Q: What does HSE06 give for Cd3ZnSTe3 (space group Cm)?
A: The mean atomic volume is 31.0 Å³/atom.

Q: What does PBEsol give for Ba2AlAsO6 (space group Fm-3m)?
A: The mean atomic volume is 11.7 Å³/atom.

Q: What does LDA give for ZnMgSeS (space group P1)?
A: The mean atomic volume is 21.6 Å³/atom.

Q: What does MS1 give for NaAlH4 (space group Cmcm)?
A: The mean atomic volume is 13.1 Å³/atom.
As measured, NaAlH4 (I41/a) has a volume of 11.92 Å³/atom (diffraction).

Task: estimate the r2SCAN+SOC result for In2AuSrGe (space group I4mm) ([110] axis strained uniaxially by +1%).
Answer: mean atomic volume 24.6 Å³/atom

Q: What does MEAM (force field) give for hcp iridium (space group P63/mmc)?
A: The mean atomic volume is 14.2 Å³/atom.
Experiment gives Ir (Fm-3m) a volume of 14.15 Å³/atom (diffraction).

Task: estimate the rVV10 result for AgNCO (space group P21/m) ((001) biaxial strain, ε = -1%).
Answer: mean atomic volume 14.9 Å³/atom
When unstrained AgNCO (P21/m) is measured, the volume is 14.89 Å³/atom (diffraction).

Task: estimate the r2SCAN result for Cs3Rb2CuSb2 (space group R-3m).
Answer: mean atomic volume 42.3 Å³/atom